DFT results

- intermetallic NiPtAl4 (space group I4_1/amd): r²SCAN volume 16.1 Å³/atom
- lanthanum ruthenium boride LaRu4B4 (space group P4_2/nmc): r²SCAN volume 12.0 Å³/atom [expt.: LaRu4B4 (P42/n): volume = 12.68 Å³/atom (diffraction)]
- Be3B2O3N2 (space group Pmn2_1): GGA-PBE volume 6.5 Å³/atom
- dysprosium copper germanide Dy3Cu4Ge4 (space group Immm): GGA-PBE volume 17.8 Å³/atom [expt.: volume = 17.48 Å³/atom (diffraction)]
- calcium tin fluoride CaSn2F6 (space group P4_2/m): GGA-PBE volume 28.2 Å³/atom [expt.: CaSn2F6 (P-1): volume = 16.73 Å³/atom (diffraction)]
- lithium iron fluoride LiFe2F6 (space group C2): r²SCAN+U volume 11.3 Å³/atom [expt.: LiFe2F6 (P42nm): volume = 11.34 Å³/atom (diffraction)]
- potassium titanium oxide K2Ti2O5 (space group C2/c): r²SCAN+U volume 14.4 Å³/atom
- CrVO5 (space group P4/n): r²SCAN+U+rVV10 volume 12.0 Å³/atom
- sodium silver fluoride NaAgF2 (space group Fd-3m): r²SCAN volume 13.5 Å³/atom
- LiBePO4 (space group I-4): r²SCAN0 volume 9.6 Å³/atom
- thallium barium bismuth oxide TlBa2BiO6 (space group Fm-3m): r²SCAN volume 15.9 Å³/atom
- Zr3Te3S2 (space group R-3m): r²SCAN volume 26.6 Å³/atom
- cubic SrVO3 (space group Pm-3m): r²SCAN volume 11.3 Å³/atom [expt.: volume = 11.35 Å³/atom (diffraction)]
- ordered Cs0.5Li1.5CdSe2 (space group Imm2): r²SCAN volume 25.9 Å³/atom
- Cs2ZnSiTe4 (space group C222): r²SCAN volume 36.2 Å³/atom
- NaInSi2O6 (space group C2/c): HSE volume 11.7 Å³/atom [expt.: volume = 11.59 Å³/atom (diffraction)]
- L10 Ni2FeGa (space group I4/mmm): GGA-PBE volume 11.8 Å³/atom
- titanium aluminum germanide Ti2AlGe2 (space group Pmmn): r²SCAN volume 15.8 Å³/atom
- tantalum mercury arsenide Ta2HgAs (space group P4/nmm): r²SCAN+rVV10 volume 19.5 Å³/atom
- intermetallic Co5Pt (space group P-62m): r²SCAN volume 11.6 Å³/atom
- PbThCl3F3 (space group P-6): HSE volume 21.6 Å³/atom
- cobalt niobium oxide CoNbO4 (space group I4_1md): r²SCAN+U volume 10.3 Å³/atom [expt.: CoNbO4 (C2/m): volume = 11.76 Å³/atom (diffraction)]
- magnesium zirconium nitride MgZrN2 (space group I4_1/amd): GGA-PBE volume 11.6 Å³/atom
- InPO4·H2O (space group P-1): r²SCAN+rVV10 volume 10.1 Å³/atom [expt.: volume = 10.28 Å³/atom (diffraction)]